Calculated properties

1. CaMnF₆ (Fm-3m, #225): DD-r2SCANH largest atomic spin magnetic moment 2.955 μB
2. GeTiSe₃ (R-3, #148), P = 1.5 GPa: HSE06+D3(BJ) (remark: doubtful: a missing or small moment may come from starting with too little spin, or none) largest atomic spin magnetic moment 0.002 μB
3. BaPrAlO₄ (I4mm, #107): GGA-PBEsol largest atomic spin magnetic moment 1.901 μB
4. Ba₂LuRuO₆ (Fm-3m, #225): r²SCAN largest atomic spin magnetic moment 2.037 μB; vs lab value: ordered moment 2.43 μB (powder, for Ru, 5 K, elastic neutron scattering)